| formula | symmetry | case | method | remark | result | lab value |
|---|---|---|---|---|---|---|
| TiV2MoO10 | P4/n | - | HSE06 | - | theoretical band gap E_g 2.61 eV | - |
| Hg₂Nd₂Ba₂H | I-4 | face: (0 0 1) | r2SCAN+rVV10 | with most of the surface rearranged | surface energy weighted by Wulff facet area fractions 0.60 J/m²; relative area of the most exposed facet family in the Wulff construction 41 %; ECS flatness 1.77; elongation of the equilibrium crystal habit 1; ECS sphericity 0.87; formation energy at a particle size of 5 nm -0.321 eV per atom | - |
| CdSrGeS₄ | Ama2 | - | HSE06 | - | theoretical smallest direct gap 3.35 eV; theoretical SOC-corrected band gap 3.34 eV | band gap = 2.6 eV (orthorhombic), band gap = 2.6 eV (powder) |
| V₂La₂NaKO₈ | P4mm | - | SCAN | - | average volume per atom 13.4 Å3/atom | - |
| β-MoGe2 | I4/mmm | (110) surface, slab: large | r2SCAN | - | r2SCAN-calculated hydrogen adsorption energy ΔE_H -0.24 eV; r2SCAN-calculated sulfur adsorption energy ΔE_S -1.40 eV; r2SCAN adsorption energy of H relative to that of S 1.17 eV | - |
| SnTi₃KSb₂ | P-3m1 | - | r2SCAN+rVV10 | - | density ρ 5.15 g/cm³; E_compound − E_competing phases 94 meV atom⁻¹; cohesive energy of the solid 3.99 eV per atom; electronic DOS g(E_F) 0.48 per eV per atom | - |
| Ga₂ZnNi₃ | P6/mmm | - | r2SCAN | - | shear modulus 68 GPa; modulus of elasticity 176 GPa | - |
| (010) TiCaF₅ surface | C2/c | - | r2SCAN+U+rVV10 | - | surface energy per unit area 0.76 J/m² | - |
| BiZr7W16O64 | P1 | - | HSE06 | - | theoretical band gap E_g 2.50 eV | - |
| WIn₁₈N₂₀ | Pmn2₁ | - | r2SCAN | - | density ρ 6.83 g/cm³; E_compound − E_competing phases 24 meV atom⁻¹; cohesive energy of the solid 3.87 eV per atom | - |
| LaSr₃H₉ | Pmma | - | DD-r2SCANH with spin-orbit coupling | - | energy by which the lowest direct gap exceeds the band gap with the DD-r2SCANH functional 0.00 eV | - |
| Ni₃SeS | R3 | - | PBEsol | - | average volume per atom 13.6 Å3/atom | - |
| Cd₂Zn₄N₃H₆F₉ | Pmn2₁ | - | HSEsol | - | theoretical smallest direct gap 4.58 eV; theoretical SOC-corrected band gap 4.58 eV; density ρ 4.04 g/cm³; E_compound − E_competing phases 29 meV atom⁻¹ | - |
| Lu₂TeSI₂ | P2₁/m | - | HSE06 | - | average volume per atom 40.0 Å3/atom | - |
| Ba₂Mo₂O₅HF₇ | P1 | - | HSE06 | - | theoretical smallest direct gap 5.00 eV; theoretical SOC-corrected band gap 4.99 eV | - |
| CuNiLa | Pnma | - | r2SCAN | - | average volume per atom 18.6 Å3/atom | - |